{"formula": "tetragonal Sr2NiPt3SiGe3", "sg": "P-4m2", "xc": "r2SCAN", "cell volume per atom [A^3/atom]": 18.9}
{"formula": "monoclinic Sc4NS", "sg": "C2/m", "xc": "PBEsol", "cell volume per atom [A^3/atom]": 17.8}
{"formula": "monoclinic ordered Sn0.5Si0.5", "sg": "P2_1", "xc": "PBEsol", "cell volume per atom [A^3/atom]": 22.6}
{"formula": "tetragonal Rb2MgSnTe4", "sg": "I-42m", "xc": "HSE06", "cell volume per atom [A^3/atom]": 37.3}
{"formula": "triclinic Cu4Si2Te5Se", "sg": "P1", "xc": "PET-OMAD-S (machine-learned potential)", "cell volume per atom [A^3/atom]": 24.6}
{"formula": "orthorhombic Ir3RhSn2", "sg": "Pmn2_1", "xc": "PBEsol", "cell volume per atom [A^3/atom]": 15.7}
{"formula": "monoclinic Mo4WAl", "sg": "C2/m", "xc": "PBEsol", "cell volume per atom [A^3/atom]": 15.2}
{"formula": "orthorhombic SrCaSnO4", "sg": "Cmcm", "xc": "rigid-ion Morse (force field)", "cell volume per atom [A^3/atom]": 14.4}
{"formula": "orthorhombic Be4SO3", "sg": "Imma", "xc": "r2SCAN", "cell volume per atom [A^3/atom]": 9.0}
{"formula": "tetragonal Na10AsPO8Te2", "sg": "P-4m2", "xc": "MACE-MPA-0+D3(BJ) (machine-learned potential)", "cell volume per atom [A^3/atom]": 19.0}
{"formula": "monoclinic Ga4SeS3Te2", "sg": "Cm", "xc": "r2SCAN", "cell volume per atom [A^3/atom]": 26.8}
{"formula": "rhombohedral InGa3P3As", "sg": "R3m", "xc": "HSE06", "cell volume per atom [A^3/atom]": 22.3}
{"formula": "BaSiF6", "sg": "Fm-3m", "xc": "rev-vdW-DF2", "cell volume per atom [A^3/atom]": 20.4, "lab value": "BaSiF6 (R-3m): volume = 13.08 Å³/atom (diffraction)"}
{"formula": "orthorhombic V11Cr", "sg": "Cmmm", "xc": "SevenNet-l3i5 (machine-learned potential)", "cell volume per atom [A^3/atom]": 13.2}
{"formula": "monoclinic TiIrAu", "sg": "C2/m", "xc": "PET-OMAD-S (machine-learned potential)", "cell volume per atom [A^3/atom]": 15.4}
{"formula": "orthorhombic MgY3Ir2RhZn2", "sg": "Amm2", "xc": "r2SCAN", "cell volume per atom [A^3/atom]": 19.3}
{"formula": "orthorhombic Ni2Cu2AlIn2", "sg": "Amm2", "xc": "r2SCAN", "cell volume per atom [A^3/atom]": 14.1}
{"formula": "tetragonal In2AlAsSb2", "sg": "I-4m2", "xc": "PET-MAD-S 1.6 (machine-learned potential)", "cell volume per atom [A^3/atom]": 30.9}
{"formula": "monoclinic Hf4Ti4Ni3Pd", "sg": "Pm", "xc": "r²SCAN+rVV10", "cell volume per atom [A^3/atom]": 16.8}
{"formula": "Ba4Sb3As", "sg": "P1", "xc": "PBEsol", "cell volume per atom [A^3/atom]": 36.7}
{"formula": "CdPbS2", "sg": "C2/m", "xc": "PBEsol", "cell volume per atom [A^3/atom]": 22.7}
{"formula": "tetragonal MgHfPt2As2", "sg": "I-42d", "xc": "r2SCAN", "cell volume per atom [A^3/atom]": 19.1}
{"formula": "tetragonal lead iron tantalate (Pb2FeTaO6)", "sg": "I4/m", "xc": "r2SCAN", "remark": "not the ground state", "cell volume per atom [A^3/atom]": 12.8}
{"formula": "Mg2Pd3Sn", "sg": "C2/m", "xc": "r2SCAN", "cell volume per atom [A^3/atom]": 16.4}
{"formula": "monoclinic ZnCdGaNO2", "sg": "P2_1", "xc": "HSE06", "cell volume per atom [A^3/atom]": 13.1}
{"formula": "rhombohedral ferric selenide (Fe2Se3)", "sg": "R-3c", "xc": "SevenNet-0 (machine-learned potential)", "cell volume per atom [A^3/atom]": 16.9}
{"formula": "MgZnSiO4", "sg": "Cm", "xc": "rigid-ion Morse (force field)", "cell volume per atom [A^3/atom]": 11.2}
{"formula": "tetragonal CuCdHgAlSe4", "sg": "I-4", "xc": "MACE-MPA-0 (machine-learned potential)", "cell volume per atom [A^3/atom]": 26.1}
{"formula": "rhombohedral Mn3Co3Si2", "sg": "R3m", "xc": "PBEsol", "cell volume per atom [A^3/atom]": 10.7}
{"formula": "La4Cu8Ge2Sb5P", "sg": "I-42m", "xc": "HSE06", "cell volume per atom [A^3/atom]": 20.5}
{"formula": "orthorhombic Cu3Au5In", "sg": "Imm2", "xc": "HSE06", "cell volume per atom [A^3/atom]": 16.2}
{"formula": "orthorhombic La2PbO5", "sg": "Pbam", "xc": "SCAN+rVV10", "cell volume per atom [A^3/atom]": 14.0}